Calculated properties

Crystal & Space group & Theory & Remark & Result & expt. \\
\hline
CN$_2$OS$_2$ & P2$_1$2$_1$2$_1$ & r2SCAN+D3(BJ) & - & electron effective mass m* 2.35 m_0 & - \\
GaY & Cmcm & PET-OMat-S (machine-learned potential) & - & mean atomic volume 24.1 Å³/atom & volume = 23.79 Å³/atom (diffraction) \\
TiVSiC$_3$ & P3m1 & DFT-HSE06 & - & calculated bandgap energy 0.00 eV & - \\
ScLuS$_2$BrCl & Pmm2 & DFT (LDA) & - & ΔE$_f$ -2.17 eV/atom & - \\
MnAl5 & P-62m & DFT (LDA) & - & C44 64.76 GPa; Poisson's ratio from the Hill-averaged bulk and shear moduli 0.273; longitudinal wave speed c$_L$ in a polycrystal 7.521 km/s; transverse elastic wave velocity in the polycrystal 4.202 km/s; θ$_D$^el 581.4 K & - \\
Ta$_2$ZrCN$_2$ & I4mm & DFT-PBEsol & without LO-TO splitting & top zone-centre optical mode 651 cm-1 & - \\
La2YSn & P4/mmm & r2SCAN+SOC & - & mean atomic volume 30.7 Å³/atom & - \\
Pt$_3$Mo & I4/mmm & MACE-MPA-0 (machine-learned potential) & - & ΔE$_f$ -0.27 eV/atom & - \\